1. Au/Pd(111) with an interlayer of Ag and +2% strain on the slab: VASP (RPBE) d-band center ε_d -3.44 eV, energy change of the most favourable swap with the second atomic layer 0.06 eV, height of OH above the scaling line 0.07 eV, overpotential for the oxygen reduction reaction 0.833 V
2. tetragonal ThYH4 (space group P4/mmm, No. 123): r2SCAN+rVV10 computed band gap 0.0 eV
3. rhombohedral YKS2 (space group R-3m, No. 166), P_{S} defect: the study of a defect (r2SCAN+rVV10, against HSE06's band edges) defect formation energy E_f (E_F at midgap, most favorable chemical potentials) 1.33 eV, acceptor PL peak energy 1.35 eV, classical energy barrier to non-radiative capture at the defect 0.76 eV
4. arsenopyrite-type RhSb2: GGA-PBEsol ΔH_f -0.5 eV atom⁻¹
5. hexagonal AlGaLa (space group P-6m2, No. 187): GGA-PBEsol mass per unit volume 5.49 g cm⁻³, Fermi-level density of states 0.56 per eV per atom
6. Li2ZrI6 (space group R-3): r2SCAN+rVV10 magnetic moment 0.0 μ_B/atom
7. Cs2CdSnO4 (space group I-4): HSE computed band gap 3.4 eV
8. tetragonal Ir4PrB4 (space group P4_2/n, No. 86), H_{i} defect: r²SCAN (remark: 4f moments left out) binding energy of a single interstitial H atom -0.75 eV, ΔV_rel(H_i) 3.0 Å³, change in the cell's net magnetic moment due to a single hydrogen interstitial 0.00 Bohr magnetons
9. CuI, doped with 10^16 cm⁻³ Se, grown at 250 °C with anion share 0.6: VASP (PBEsol with hybrid band edges) log₁₀ of the hole density in cm⁻³ 18.59, log₁₀ of the concentration of compensating charges in cm⁻³ 17.29, decimal logarithm of the solubility in atoms per cubic centimetre 15.36, dopant supersaturation 0.0334 eV
10. monoclinic YTeCl (space group P2_1/m, No. 11): vdW-DF-cx computed smallest valence-to-conduction band separation at the same k-point 1.45 eV
11. NaInF4 (space group I41/amd): HSE computed band gap 6.0 eV
12. tetragonal NaCsS (space group P4/nmm, No. 129): r2SCAN+rVV10 computed band gap 3.0 eV
13. Pb3Ta2Nb2O13 (space group Pmma): r²SCAN mass per unit volume 7.74 g cm⁻³, energy above the convex hull of competing phases 0 meV/atom, atomization energy per atom 6.28 eV atom⁻¹
14. tetragonal InAcSi(105) (space group I4_1md, No. 109): r²SCAN surface energy 0.8 J m-2
15. YAuPb (space group F-43m), (100) surface, another cut: r²SCAN surface energy 1.2 J m-2
16. SnSe, doped with 10^19 cm⁻³ Na, grown at 700 °C with anion share 1: VASP (PBEsol with hybrid band edges) log₁₀ of the hole density in cm⁻³ 19.78, log₁₀ of the concentration of compensating charges in cm⁻³ 15.97, dopant supersaturation -0.457 eV
17. cubic Y2CaS4 (space group Fd-3m, No. 227), H_{i} defect: r2SCAN, against HSE06's band edges depth of the hydrogen interstitial donor level below the conduction band edge 0.84 eV, acceptor ionization energy ΔE_A from the valence band edge 2.69 eV, energy separation between the deepest defect level and the nearest band edge 0.84 eV
18. Ba2Cu2O3 (space group C2/m), N on O's site: r²SCAN total Huang-Rhys (HR) factor of the defect centre 10.0, acceptor-related photoluminescence bandwidth (room temperature) 0.40 eV
19. Sr2OI2 (space group Ibam): r²SCAN cell volume per atom 32 Å3/atom; vs experiment: volume 31.09 Å³/atom (173 K, diffraction)
20. Si impurity in Al30Ga16B2N48 strained by −1.5%: our DFT code (r2SCAN, Freysoldt) depth of the thermodynamic transition level ε(+/−) -0.403 eV, optical ionisation energy (E_opt) 0.674 eV
21. cubic NiH (space group Fm-3m, No. 225): r2SCAN+rVV10 magnetic moment 0.0 μ_B/atom
22. Tl2Cu2SiS4 (space group Ibam): r²SCAN electronic part of the relative permittivity at the r²SCAN level 8.45
23. alpha-Hg3S2Cl2 (space group I2_13, No. 199): r2SCAN+rVV10 mass per unit volume 6.85 g cm⁻³, energy above the convex hull of competing phases -62 meV/atom, atomization energy per atom 2.13 eV atom⁻¹; vs experiment: density 6.845 g/cm³ (corderoite, calculated from X-ray cell)
24. orthorhombic Ru2LaSiN (space group Cmcm, No. 63): GGA-PBEsol ΔH_f -0.8 eV atom⁻¹